Q: What does r²SCAN+rVV10 give for intermetallic Zn2GaBi5 in Cm?
A: The formation enthalpy is 0.12 eV/atom.

Task: estimate the RPBE result for the (110) zinc-blende gallium(III) nitride surface in F-43m.
Answer: RPBE molecular adsorption energy of H2O -0.96 eV

Q: What does r²SCAN give for intermetallic NdMg12 in I4/mmm?
A: The formation enthalpy is -0.06 eV/atom.

Task: estimate the HSE result for Li2BrCl in R-3m.
Answer: calculated minimum direct band gap 6.32 eV

Q: What does r²SCAN give for zinc beryllium sulfide (ZnBe2S3) in Cc?
A: The rigidity modulus is 55 GPa and the modulus of elasticity is 138 GPa.

Task: estimate the HSE result for C2O3F2 in P212121.
Answer: calculated minimum direct band gap 7.40 eV

Task: estimate the HSE result for silver beryllium tin sulfide (Ag2BeSnS4) in I-42m.
Answer: calculated minimum direct band gap 1.46 eV and calculated band gap with SOC 1.45 eV

Task: estimate the r²SCAN result for niobium chromium carbide (Nb2Cr2C3) in R-3m.
Answer: maximum magnetic moment on an individual atom 1.99 μB, saturation magnetization 0.00 T, abs((N_↑ − N_↓)/(N_↑ + N_↓)) at EF 0.00 % and lowest energy among non-FM spin configurations, referenced to FM -144 meV per magnetic atom

Q: What does r²SCAN give for the (211) FeB-type hafnium monoboride surface?
A: The surface energy is 2.74 J m-2.

Task: estimate the RPBE result for the (111) surface of iron boride (Fe5B2) in C2/c (slab: large).
Answer: E_ads(H) from RPBE -0.70 eV, CH3 adsorption energy (RPBE) 0.04 eV and H adsorption energy minus CH3 adsorption energy (RPBE) -0.74 eV

Task: estimate the r²SCAN result for Mg7OsBe8Si16P32 in P1.
Answer: maximum magnetic moment on an individual atom 0.51 μB, saturation magnetization 0.00 T and lowest energy among non-FM spin configurations, referenced to FM -3 meV per magnetic atom

Q: What does LDA give for the (30-31) surface of neodymium nickel germanide (NdNi6Ge4) in P-6m2 (non-spin-polarized)?
A: The surface energy is 1.75 J m-2.

Task: estimate the r²SCAN+rVV10 result for scandium hafnium silicide (ScHf3Si4) in Pm.
Answer: density ρ 8.45 g/cm³, E_compound − E_competing phases 14 meV atom⁻¹, energy of cohesion 6.31 eV/atom and density of states at the Fermi energy 0.40 per eV per atom

Task: estimate the r²SCAN result for NaBa3PdO6 in R-3c.
Answer: particle elongation (Gibbs–Wulff construction) 1.06, flatness of the equilibrium crystal shape 1, Wulff area ratio A_{hkl}/A_total for the dominant form 45 %, mean surface energy of the equilibrium morphology 0.863 J m-2, 5 nm particle formation energy -1.947 eV/atom and Wulff crystal sphericity 0.95

Q: What does r²SCAN+rVV10 give for YCu2Ga3 in C2/m?
A: The rigidity modulus is 55 GPa and the modulus of elasticity is 142 GPa.

Q: What does HSEsol give for silver(I) selenate in Fddd?
A: The magnetic moment per atom is 0.00 Bohr magnetons per atom.

Task: estimate the HSE result for magnesium molybdate in I41/a.
Answer: calculated bandgap 3.91 eV
When MgMoO4 (C2/m) is measured, the band gap is 4.97 eV (single crystal, optical absorption edge).

Q: What does r²SCAN give for tungsten oxide (W17O47) in P2/m?
A: The formation enthalpy is -2.31 eV/atom.

Task: estimate the r²SCAN+rVV10 result for NaLuS2 in R-3m.
Answer: bulk elastic modulus 55 GPa

Q: What does r²SCAN give for barium copper phosphide (BaCu4P2) in R-3m?
A: The calculated bandgap is 0.00 eV.

Task: estimate the r²SCAN result for intermetallic NaRhBi in P4/nmm.
Answer: specific surface energy of the easiest face in its most favourable termination 0.23 J m-2

Q: What does BEEF-vdW give for Co3S4 in Fd-3m?
A: The density ρ is 4.78 g/cm³ and the E_compound − E_competing phases is -23 meV atom⁻¹.
Measurements on Co3S4 (Fd-3m) find a density of 4.86 g/cm³ (linneite, cubic).

Task: estimate the r²SCAN+rVV10 result for vanadium selenide (V5Se8) in C2/m.
Answer: particle elongation (Gibbs–Wulff construction) 1.05, flatness of the equilibrium crystal shape 3.98, Wulff area ratio A_{hkl}/A_total for the dominant form 66 %, mean surface energy of the equilibrium morphology 0.42 J m-2, 5 nm particle formation energy -0.790 eV/atom and Wulff crystal sphericity 0.67

Task: estimate the r²SCAN result for thorium zirconium nitride (ThZr3N) in Pmn21.
Answer: density ρ 8.03 g/cm³, E_compound − E_competing phases 120 meV atom⁻¹, energy of cohesion 6.27 eV/atom and density of states at the Fermi energy 0.73 per eV per atom

Task: estimate the HSE06 with spin-orbit coupling where it matters, over all directions result for hafnium tin oxide (HfSnO4) in Cmmm.
Answer: conduction-band effective mass 0.37 m_0

Q: What does r²SCAN give for α-bismuth orthoniobate?
A: The magnetic moment per atom is 0.00 Bohr magnetons per atom.

Q: What does r²SCAN give for CuAsTe in Pnma?
A: The average volume per atom is 24.7 Å³/atom.

Q: What does RPBE give for the (001) surface of chromium silicide (Cr5Si) in Cmmm?
A: The E_ads(H) from RPBE is -0.75 eV, the OH adsorption energy (RPBE) is -1.315 eV and the H adsorption energy minus OH adsorption energy (RPBE) is 0.56 eV.

Task: estimate the HSE result for LaWBO6 in P21.
Answer: calculated minimum direct band gap 5.79 eV

Task: estimate the r²SCAN result for Mo7Sb8Se14 in P3.
Answer: average volume per atom 28.5 Å³/atom

Q: What does r²SCAN give for calcium rhodium phosphide (Ca2Rh3P3) in Immm?
A: The average volume per atom is 16.8 Å³/atom.

Task: estimate the HSE result for calcium zinc oxide (CaZn3O4) in Pm-3m.
Answer: calculated bandgap 2.40 eV